r2SCAN meta-GGA run on Cs3Cu8Se6 in C2/m finished: V/N = 22 Å^3/atom [measured: volume 22.98 Å³/atom (diffraction)]
r²SCAN+rVV10 run on FeVO3 in P63/mmc finished: theoretical bandgap energy = 0.3 eV
r²SCAN+U+rVV10 run on CrKCl3 in P21/c, No. 14 finished: maximum on-site magnetic moment = 3.42 Bohr magnetons, volume magnetization μ_0M = 0.00 T, min(E_non-FM) − E_FM = -4 meV per magnetic atom
DFT (PBE) run on ThCr2Si2-type LuIr2Si2 in I4/mmm finished: net spin moment = 0.0 μ_B/atom
r2SCAN meta-GGA run on Mn2Ba3O8 in R-3m, No. 166 finished: −ΔE_rxn for CO2 uptake = 1.29 eV per molecule, first-step gravimetric CO2 capacity = 6.8 %
r²SCAN+rVV10 run on Ni5V2O8F4 in P-1 finished: ΔH_f = -2.1 eV per atom
r2SCAN meta-GGA run on ReNaF6 in Fm-3m, No. 225 finished: ΔH_f = -2.6 eV per atom
r²SCAN+U run on Mn2LiF5 in I41/amd, No. 141 finished: V/N = 14 Å^3/atom
r2SCAN meta-GGA run on CuMgAs in Pmmn, No. 59 finished: net spin moment = 0.0 μ_B/atom
HSE06 hybrid DFT run on LBO (LiB3O5) finished: theoretical smallest direct band-gap energy E_g,dir = 8.32 eV, volumetric mass density = 2.47 g/cm³, energy relative to competing phases = 6 meV atom⁻¹ [measured: band gap 7.78 eV (298 K, direct), density 2.47 g/cm³ (298 K)]
r²SCAN+U run on V2LiO5F in Cm, No. 8 finished: net spin moment = 0.0 μ_B/atom
r2SCAN meta-GGA run on Pd2IrCo2 in P-6m2, No. 187 (remark: the magnetic order is undecided) finished: net spin moment = 1.1 μ_B/atom
r2SCAN meta-GGA run on SnLaNaS4 in P4122, No. 91 finished: ΔH_f = -1.4 eV per atom
r²SCAN+U run on Mo2ZrO8 in P-3m1, No. 164 finished: net spin moment = 0.0 μ_B/atom
DFT (PBE) run on MgYbTm2 in Fm-3m, No. 225 finished: V/N = 29 Å^3/atom
r2SCAN meta-GGA run on K3Pt2O4 in Cmcm finished: ΔH_f = -1.2 eV per atom
r²SCAN+U run on FeO2 in I41/amd finished: ΔH_f = -1.1 eV per atom
r²SCAN+U run on Cr4F11 in C2/c, No. 15 finished: volumetric mass density = 3.43 g/cm³, energy relative to competing phases = 42 meV atom⁻¹
r²SCAN+U run on U16O31 in I-43m, No. 217 (remark: the magnetic order is undecided) finished: net spin moment = 0.7 μ_B/atom
r²SCAN+rVV10 run on CdBiO2I in P4mm, No. 99 finished: volumetric mass density = 7.02 g/cm³, energy relative to competing phases = 20 meV atom⁻¹, E_coh = 3.38 eV per atom
r2SCAN meta-GGA run on Be2ZnN2 in Imm2, No. 44 finished: ΔH_f = -0.7 eV per atom
r2SCAN meta-GGA run on Nb3SnS6 in P-3m1, No. 164 finished: ΔH_f = -1.1 eV per atom
r²SCAN+rVV10 run on TaRuNiTe2 in Pnma, No. 62 finished: V/N = 20 Å^3/atom
r2SCAN meta-GGA run on Sr2BN5 in C2/m, No. 12 finished: r2SCAN electronic dielectric constant = 3.18